First-principles data

With WC, we obtain for monoclinic FeCoPtNi (space group Pm) a theoretical band gap of 0.00 eV. With DFT-PBEsol, we obtain for a (100)-oriented surface of monoclinic In₆Sn (space group C2/m) (11.2 Å thick) a theoretical band gap of 0.00 eV. Calculations on a two-dimensional crystal of rhombohedral B₄N₃P (space group R-3m) (N = 3 layers) with PBE+D3(BJ) yield a theoretical band gap of 2.61 eV. With B3LYP, we obtain for Ga2S2Se (space group Cc) a theoretical band gap of 2.44 eV. With vdW-DF-cx, we obtain for a two-dimensional crystal of monoclinic WSTe (space group Pm) (number of layers: 1) a theoretical band gap of 0.00 eV. With DFT (LDA), we obtain for In2AlGaN4 (space group Pm) a theoretical band gap of 0.92 eV. Calculations on trigonal InAl₂P₃ (space group P3m1) with rVV10 yield a theoretical band gap of 0.00 eV. With DFT (LDA), we obtain for orthorhombic CoNiCuPd (space group Pmm2) a theoretical band gap of 0.00 eV. With RPBE, we obtain for the (100) surface of monoclinic GaAlO3 (space group C2/m) (17.3 Å film) a theoretical band gap of 3.45 eV. In the lab, GaAlO3 (alloy, R-3c) shows a band gap of 6.45 eV (film, XPS energy-loss onset). With HSE06@PBE, we obtain for rhombohedral Tl₃AsS₃ (space group R3m) a theoretical band gap of 1.24 eV. Calculations on the (010) surface of TiGeO4 (space group Cmmm) (6.4 Å film) with LDA+U yield a theoretical band gap of 2.08 eV. With HSE06@PBE, we obtain for Ba4F4ICl3 (space group I4mm) a theoretical band gap of 5.82 eV. With DFT-PBEsol, we obtain for YV6Sn6 (space group P6/mmm) a theoretical band gap of 0.00 eV. Calculations on the (010) surface of orthorhombic CsPbBr3 (space group Pnma) (4.5 Å film) with HSE06@PBE yield a theoretical band gap of 4.70 eV. With HSE06@PBE, we obtain for rhombohedral bismuth selenide (space group R-3m) a theoretical band gap of 0.52 eV. In the lab, Bi2Se3 (R-3m) shows a band gap of 0.27 eV (tetradymite, 298 K). With DFT-PBE, we obtain for Cd3SSeTe (space group P3m1) a theoretical band gap of 0.00 eV. With DFT-PBE, we obtain for a (11-20)-oriented surface of trigonal Ag₂LiCl₂Br (space group P3m1) (3.8 Å thick) a theoretical band gap of 2.68 eV. Calculations on orthorhombic Si₂N₂O (disilicon dinitride oxide) (space group Cmc2₁) with DFT-PBEsol yield a theoretical band gap of 4.86 eV. With HSE06@PBE, we obtain for the (11-20) surface of wurtzite CdS (space group P63mc) (6.2 Å film) a theoretical band gap of 2.97 eV. Experimentally, bulk CdS (wurtzite, P63mc) has a band gap of 2.5 eV (bulk). Calculations on trigonal SnC (tin carbide) (space group P3m1) with DFT-PBE yield a theoretical band gap of 0.00 eV. With PBE0@PBE, we obtain for monoclinic Ba₅Sr₃Zn₄S₁₂ (space group Pm) a theoretical band gap of 3.89 eV. With DFT-PBE, we obtain for rhombohedral SnPbC₂Si₁₂ (space group R3m) a theoretical band gap of 0.00 eV. Calculations on a (001)-oriented surface of orthorhombic NbV₂Si₆ (space group C222) (12.9 Å thick) with DFT-PBE yield a theoretical band gap of 0.00 eV. Calculations on α-cristobalite SiO2 (space group P41212) with HSE06@PBE yield a theoretical band gap of 7.43 eV. Experimentally, SiO2 (α-quartz, P3121) has a band gap of 8.9 eV. With r2SCAN+SOC, we obtain for monoclinic WMo₂AlN₄ (space group Cm) a theoretical band gap of 0.00 eV. Calculations on a (001)-oriented surface of monoclinic hafnium oxide (space group P2₁/c) (5.2 Å thick) with HSEsol (remark: doubtful: the cells may differ in a second way, such as a distortion that only some of them made, so their differences needn't come from the stated change) yield a theoretical band gap of 5.82 eV. In experiments on bulk HfO2 (monoclinic, P21/c), the band gap is 5.7 eV. With HSE06@PBE, we obtain for rhombohedral Cd₃HgSTe₃ (space group R3m) a theoretical band gap of 0.99 eV. Calculations on orthorhombic Ti₂NbVSi₈ (space group C222) with DFT (LDA) yield a theoretical band gap of 0.00 eV. With PBE0@PBE, we obtain for monoclinic CsAlS₂ (space group C2/c) a theoretical band gap of 5.24 eV. Calculations on a two-dimensional crystal of orthorhombic Sb₂S₃ (antimony trisulfide) (space group Pnma) (number of layers: 1) with HSE06@PBE (remark: doubtful: the step to a band edge, which was taken from another method's bands, may not hold here) yield a theoretical band gap of 1.79 eV. As measured, bulk Sb2S3 (orthorhombic, Pnma) has a band gap of 1.72 eV (298 K, direct). With PBE0@PBE, we obtain for a (110)-oriented surface of zinc-blende ZnS (5.7 Å thick) a theoretical band gap of 4.28 eV. In experiments on bulk ZnS (β, F-43m), the band gap is 3.6 eV (0 K). With DFT-PBEsol, we obtain for a (110)-oriented surface of orthorhombic Ti₂N₂O (space group Cmc2₁) (5.1 Å thick) a theoretical band gap of 2.31 eV.